## In2Au2Ca (space group I4/mmm)
MS2 results
remark: doubtful: it includes the strain energy of another functional's geometry
formation energy: -0.50 eV per atom

## Ni3Ir5Co (space group P31m)
PET-OMat-S (machine-learned potential) results
bulk modulus: 253 GPa

## CuMo (space group P4/mmm)
r2SCAN results
remark: without LO-TO splitting
highest zone-center phonon: 251 cm⁻¹

## Y3Ru2Cd (space group P4/mmm), on the lattice of Y3Ru2In
PBEsol results
density of states within about 0.2 eV of the Fermi level: 0.660 states/eV per atom
Drude plasma energy (mean over directions): 4.871 eV
Drude plasma energy (in the basal plane): 4.982 eV
Drude plasma energy (along c): 4.641 eV
resistivity times mean free path, ρλ (mean over directions): 12.03 10⁻¹⁶ Ω m²
resistivity times mean free path, ρλ (in the basal plane): 11.19 10⁻¹⁶ Ω m²

## PbSi3 (space group C2/m)
r2SCAN results
mean distance from Si to its 4 nearest neighbours: 2.470 Å

## Mg2SrP2 (space group I4/mmm)
r2SCAN results
hole mass (harmonic mean over directions): 0.501 m_e

## SnZnIn2N4 (space group Pm)
PBEsol results
density: 6.732 g/cm³
mean distance to the nearest neighbour: 2.068 Å
lattice constant a: 5.603 Å
lattice constant b: 3.455 Å
lattice constant c: 5.987 Å
β of the conventional cell: 90.08 °

## CdHg4Se2Te3 (space group R3m)
MACE-MPA-0 (machine-learned potential) results
shear modulus (Hill average): 13.48 GPa
Young's modulus (Hill average): 36.06 GPa
elastic constant C11: 60.57 GPa
elastic constant C12: 28.51 GPa
elastic constant C13: 22.96 GPa
elastic constant C33: 63.35 GPa

## Cd5STe4 (space group R3m), +1.6% uniaxial strain along [1-100], other dimensions held
MN12-SX results
computed smallest direct gap: 1.001 eV

## Pb3SSe2 (space group C2/m)
r2SCAN results
highest zone-centre vibration of the computed cell: 202.4 cm⁻¹

## NbTi3C2 (space group R-3m)
HSE06 results
computed band gap: 0.00 eV

## V3Si2 (space group P4/mbm)
r2SCAN results
formation energy: -0.54 eV per atom

## SnZnCuAgTe4 (space group I-4)
MACE-MPA-0 (machine-learned potential) results
bulk modulus: 40 GPa

## IrHf2Mg (space group Fm-3m)
AM05+SOC results
formation energy: -0.31 eV per atom

## Tl2SrO2 (space group R-3m)
r2SCAN+rVV10 results
hole mass (harmonic mean over directions): 0.686 m_e

## Al3NiNb2 (space group R-3m)
r2SCAN results
density of states within about 0.2 eV of the Fermi level: 0.563 states/eV per atom

## In3ZnCa2 (space group Cm)
SevenNet-0 (machine-learned potential) results
bulk modulus: 38 GPa

## Al4P3Sb (space group R3m)
PBEsol results
lowest optical phonon at the zone centre (negative if imaginary): 52.15 cm⁻¹
mean lattice thermal conductivity at 300 K: 24.71 W/(m K)
lattice thermal conductivity across the c axis at 300 K: 32.34 W/(m K)
mean lattice thermal conductivity at 300 K with a single isotope of each element: 24.93 W/(m K)

## MnCN2 (space group P-6m2)
HSE06 results
computed band gap: 2.66 eV
measured: MnCN2 (R-3m): band gap 3.4 eV (powder, 295 K, N K-edge X-ray emission and absorption)

## Au2RhY (space group P4/mmm)
PBEsol results
computed band gap: 0.00 eV

## AlAgPtW (space group F-43m)
PBEsol results
remark: without LO-TO splitting
highest zone-center phonon: 261 cm⁻¹

## HgCaBr2 (space group R-3m)
r2SCANh results
computed smallest direct gap: 4.379 eV

## YAg (space group Cmcm)
HSE06 results
density of states within about 0.2 eV of the Fermi level: 0.661 states/eV per atom
mean Fermi velocity: 3.732 10⁵ m/s
shear modulus (Hill average): 14.01 GPa
Young's modulus (Hill average): 39.05 GPa
Poisson's ratio (Hill average): 0.394
longitudinal speed of sound in a polycrystal: 3.492 km/s

## AuBr3 (space group P-1)
r2SCAN+D3(BJ)-ATM results
computed smallest direct gap: 1.126 eV

## Li2RbAs (space group R-3m)
PET-MAD-S 1.6 (machine-learned potential) results
shear modulus (Hill average): 14.58 GPa
Young's modulus (Hill average): 35.30 GPa
elastic constant C11: 72.18 GPa
elastic constant C12: 8.19 GPa
elastic constant C13: 1.02 GPa
elastic constant C33: 33.12 GPa

## Co5V (space group Cmmm)
PBEsol results
remark: doubtful
volume: 10.5 Å³ per atom

## ordered SiSe0.5S1.5 (space group P-3m1)
r2SCAN+D4 results
computed band gap: 1.34 eV

## wurtzite-derived Mg2SbN3 (space group Cmc21), -1.6% uniaxial strain along [001]
PBEsol results
energy relative to the unstrained cell: 1.468 meV/atom
uniaxial stress, positive in tension: -2.030 GPa

## PdCo3Si4 (space group R3)
PBEsol results
lowest optical phonon at the zone centre (negative if imaginary): 141.0 cm⁻¹
resistivity from phonons at 300 K (in the basal plane): 31.43 μΩ cm
resistivity from phonons at 300 K (along c): 41.74 μΩ cm
electron-phonon coupling constant λ: 0.317
electrons' mean free path at 300 K: 5.180 nm

## Ta5NbC6 (space group P-3m1)
PBEsol results
density of states within about 0.4 eV of the Fermi level: 0.322 states/eV per atom
shear modulus (Hill average): 230.6 GPa
Young's modulus (Hill average): 564.3 GPa
elastic constant C11: 629.1 GPa
elastic constant C12: 174.5 GPa
elastic constant C13: 218.9 GPa

## Nb3TaAsN3 (space group Pmm2)
LDA results
computed band gap: 0.00 eV

## La6AsP3Se2 (space group C2), +1.6% biaxial strain in the (100) plane
PBEsol results
volume: 27.6 Å³ per atom